DFT results

DFT-PBEsol run on sphalerite (zinc(II) sulfide) finished: shear modulus (VRH average) = 34.95 GPa, VRH-averaged elastic modulus E = 91.37 GPa, single-crystal elastic constant C11 = 107.2 GPa, single-crystal elastic constant C12 = 64.94 GPa, single-crystal elastic constant C44 = 48.97 GPa [experimental value: shear modulus = 33 GPa (cubic, polycrystal, 293 K), Young's modulus = 74.5 GPa (Cleartran), C11 = 98.1 GPa (zinc blende), C12 = 62.7 GPa (zinc blende), C44 = 46.2 GPa (cubic ZnS structure)]
DFT (LDA) run on zinc telluride (ZnTe) finished: volume per atom = 27 Å^3/atom [experimental value: volume = 28.08 Å³/atom (diffraction)]
DFT (LDA) run on cubic boron monoarsenide, +1.5% (001) biaxial strain finished: electron effective mass = 0.29 mₑ
DFT-PBEsol run on TiPtSi (#62), with the lattice vectors of ZrPtSi finished: average nearest-neighbour interatomic distance = 2.549 Å, average of the 15 shortest interatomic distances from the Ti site = 3.037 Å